First-principles data

formula & symmetry & case & method & remark & result & measured \\
\hline
MoAsF & P$\bar{6}$m2 & - & LDA & - & DOS near E$_{F}$ (about ±0.2 eV) 0.808 states/eV per atom; spin polarisation near the Fermi level 29.72 %; largest on-site spin moment 0.430 Bohr magnetons & - \\
CaLuMn$_{2}$O$_{6}$ & Pmc2$_{1}$ & - & PBE+U & - & V/N 11.0 Å³/atom & - \\
ordered W$_{0.5}$Mo$_{0.5}$ & Cmmm & - & WC & - & minimum optical phonon frequency ω$_{min}$ at the Γ point (imaginary modes negative) 142.6 cm-1 & - \\
CsRbCd2F6 & Fm-3m & +1% uniaxial strain along [111] & PBE & doubtful & m$_{h}$* (harmonic average over directions) 1.019 m_e & - \\
TiHf2Si6 & C222 & - & PBEsol & - & mass per unit volume 6.963 g/cm^3; average nearest-neighbour interatomic distance 2.605 Å; length of lattice vector a 4.823 Å; lattice constant b 8.433 Å; c-axis lattice parameter 6.724 Å; Hf-site bond length averaged over the 10 nearest neighbours 2.751 Å & - \\
PdCo3 & Cmmm & - & PW91 & - & theoretical band gap 0.00 eV & - \\
AlB$_{2}$N$_{3}$ & Fmm2 & pressure: 1 GPa & PBE & doubtful & m$_{h}$* (harmonic average over directions) 1.022 m_e & - \\
SSeTeZn$_3$ & P3m1 & - & PBE & - & Debye temperature from elastic constants 263.9 K & - \\
BaCu$_{2}$As$_{2}$ & I4/mmm & pressure: 20 GPa & PBEsol & - & V/N 16.3 Å³/atom & - \\
Hf$_{2}$TiNbN$_{4}$ & Pmmm & - & PET-OMat-S (machine-learned potential) & - & V/N 11.0 Å³/atom & - \\
ordered W$_{0.75}$Mo$_{0.25}$ & R$\bar{3}$m & +3.6% biaxial strain parallel to (11$\bar{2}$0), zero out-of-plane strain & PBE & - & DOS near E$_{F}$ (about ±0.2 eV) 0.517 states/eV per atom; average electron speed at the Fermi level 6.971 10⁵ m/s; strain energy 78.90 meV per atom; direction-averaged in-plane stress σ$_{ip}$ (positive for tension) 20.21 GPa & - \\
titanium orthosilicate (TiSiO$_{4}$) & C2 & pressure: 4 GPa & PBEsol & - & electron effective mass 3.87 m_e & - \\
PbGe$_{9}$ & R3m & - & SevenNet-0 (machine-learned potential) & - & C$_{44}$ 9.80 GPa; polycrystalline Poisson's ratio ν (Hill average) 0.392; longitudinal sound velocity v$_{l}$ (polycrystalline) 3.075 km s⁻¹; isotropic aggregate V$_{S}$ 1.296 km s⁻¹; Debye temperature from elastic constants 147.7 K & - \\
Ti$_{2}$CrMoAl$_{12}$ & P4/mmm & - & PBEsol & - & V/N 15.0 Å³/atom & - \\
AlB5N6 & Cm & at 8 GPa & PET-OMAD-S (machine-learned potential) & - & V/N 6.4 Å³/atom & - \\
NbV$_{3}$O$_{8}$ & Cmmm & under +3.38% shear between [001] and [010] & WC & - & DOS near E$_{F}$ (about ±0.4 eV) 0.443 states/eV per atom; spin polarisation near the Fermi level 82.14 %; largest on-site spin moment 1.143 Bohr magnetons & - \\
ordered Hf$_{0.5}$Zr$_{0.5}$Se$_{2}$ & P$\bar{4}$m2 & pressure: 1 GPa & PBEsol & - & length of lattice vector a 4.557 Å; c-axis lattice parameter 6.594 Å; mass per unit volume 7.101 g/cm^3; average nearest-neighbour interatomic distance 2.654 Å; minimum distance from Se to its nearest neighbors 2.649 Å; maximum first-shell Se–neighbour separation r$_{max}$ 3.319 Å & - \\
ordered Na$_{0.5}$Li$_{0.5}$NbS$_{3}$ & R32 & - & SevenNet-0 (machine-learned potential) & - & minimum optical phonon frequency ω$_{min}$ at the Γ point (imaginary modes negative) -161.9 cm-1 & - \\
K6IrCrF12 & R-3m & at 8 GPa & LDA & - & magnetic moment 0.15 μB per atom & - \\
antiperovskite CdCNi$_{3}$ & Pm$\bar{3}$m & - & r2SCAN & - & DOS near E$_{F}$ (about ±0.2 eV) 0.793 states/eV per atom & - \\
NbMoRuCo & Pmmm & biaxially strained by +2.4% in the (001) plane & PBEsol & - & V/N 14.2 Å³/atom & - \\
LaHf$_{2}$Zr & Pmm2 & - & PBE & - & V/N 26.0 Å³/atom & - \\
calcium disulfide (CaS$_{2}$) & I4/mmm & - & TPSS & - & electron effective mass 0.60 m_e & - \\
ordered Ge$_{0.5}$Si$_{4.5}$C & Cm & biaxially strained by +3% in the (010) plane & r2SCAN & - & DOS near E$_{F}$ (about ±0.4 eV) 0.106 states/eV per atom; strain energy 23.69 meV per atom; direction-averaged in-plane stress σ$_{ip}$ (positive for tension) 7.366 GPa & - \\
ordered Ga$_{0.5}$Al$_{0.5}$As$_{0.5}$Sb$_{0.5}$ & Pmm2 & - & PBE+D3(BJ) & - & formation energy per atom -0.21 eV/atom & - \\
In4V2O7 & P-3m1 & - & r2SCAN & - & formation energy per atom -1.82 eV/atom & - \\
zirconium trichloride (ZrCl$_{3}$) & P6$_{3}$/mcm & biaxially strained by -3.6% in the (10$\bar{1}$0) plane & LDA & - & V/N 22.6 Å³/atom & unstrained ZrCl3 (C2/m): volume 40.84 Å³/atom (diffraction) \\
InPGe & P6$_{3}$/mmc & constrained to the InBGe lattice & PBEsol & - & DOS near E$_{F}$ (about ±0.2 eV) 0.427 states/eV per atom & - \\
ZrTi3O8 & Cm & -2% biaxial strain in the (100) plane & GFN1-xTB (tight binding) & - & V/N 11.1 Å³/atom & - \\
ordered Al$_{2}$S$_{1.5}$Se$_{1.5}$ & P2/m & +0.75% axial strain in the [100] direction & PBE+D3(BJ) & - & V/N 19.8 Å³/atom & - \\
Al$_{2}$B$_{2}$N$_{3}$As & P3m1 & - & LDA & - & DOS near E$_{F}$ (about ±0.2 eV) 0.080 states/eV per atom & - \\
germanium(IV) sulfide (GeS$_{2}$) & - & nanosheet & r2SCAN & - & E$_{vac}$ − E$_{CBM}$ 4.04 eV & - \\